DFT results

monoclinic cobalt metavanadate by r²SCAN -> maximum local magnetic moment 2.48 μB, saturation magnetization 0.35 T, energy of the lowest non-ferromagnetic order relative to the ferromagnetic state 1 meV per magnetic atom; vs expt.: ordered moment = 4.77 μB (for Co, 4 K, neutron powder diffraction), saturation moment per atom = 0.5 μB (powder, in a saturating field, 2 K, SQUID-VSM)
rhombohedral CuFeF6 (space group R-3) by r²SCAN -> maximum local magnetic moment 3.82 μB, saturation magnetization 0.36 T, energy of the lowest non-ferromagnetic order relative to the ferromagnetic state 88 meV per magnetic atom
TiNbO4 (space group I-4m2) by r²SCAN -> maximum local magnetic moment 0.40 μB, saturation magnetization 0.11 T, Fermi-level spin polarization magnitude 79 %, energy of the lowest non-ferromagnetic order relative to the ferromagnetic state 5.3 meV per magnetic atom
EuSe2 (space group Fddd) by r²SCAN+rVV10 -> maximum local magnetic moment 6.65 μB, saturation magnetization 0.97 T, Fermi-level spin polarization magnitude 91 %, energy of the lowest non-ferromagnetic order relative to the ferromagnetic state 9 meV per magnetic atom; vs expt.: EuSe2 (tetragonal, I4/mcm): saturation moment per atom = 2.333 μB (single crystal, in a saturating field, 2 K, isothermal magnetisation)
tetragonal Na3Mn2Sb2As2 (space group P4mm) by GGA-PBE -> maximum local magnetic moment 3.50 μB, saturation magnetization 0.00 T, Fermi-level spin polarization magnitude 0.0 %, energy of the lowest non-ferromagnetic order relative to the ferromagnetic state -351 meV per magnetic atom
tetragonal Sr2Pb2EuCu3O8 (space group P4/mmm) by r²SCAN -> maximum local magnetic moment 6.05 μB, saturation magnetization 0.00 T, energy of the lowest non-ferromagnetic order relative to the ferromagnetic state -111 meV per magnetic atom
NpAs (space group Fm-3m) by GGA-PBE -> maximum local magnetic moment 3.50 μB, saturation magnetization 0.91 T, Fermi-level spin polarization magnitude 95 %, energy of the lowest non-ferromagnetic order relative to the ferromagnetic state 47 meV per magnetic atom; vs expt.: ordered moment = 2.5 μB (for Np)
trigonal Li2CoCrO4 (space group P3m1) by r²SCAN+U -> maximum local magnetic moment 2.38 μB, saturation magnetization 0.00 T, energy of the lowest non-ferromagnetic order relative to the ferromagnetic state -93 meV per magnetic atom
Li2ZrV2O5 (space group C2/m) by r²SCAN -> maximum local magnetic moment 1.95 μB, saturation magnetization 0.00 T, energy of the lowest non-ferromagnetic order relative to the ferromagnetic state -299 meV per magnetic atom
orthorhombic BaCe2EuO6 (space group Pmc21) by r²SCAN (remark: the magnetic order is undecided) -> maximum local magnetic moment 6.49 μB, saturation magnetization 0.50 T, Fermi-level spin polarization magnitude 100 %, energy of the lowest non-ferromagnetic order relative to the ferromagnetic state 0.0 meV per magnetic atom
triclinic Fe4GeN5 (space group P1) by r²SCAN -> maximum local magnetic moment 3.32 μB, saturation magnetization 0.41 T, Fermi-level spin polarization magnitude 98 %
tetragonal Na2MoF6 (space group P42/mnm) by r²SCAN+U (remark: the magnetic order is undecided) -> maximum local magnetic moment 1.11 μB, saturation magnetization 0.18 T, energy of the lowest non-ferromagnetic order relative to the ferromagnetic state 0.0 meV per magnetic atom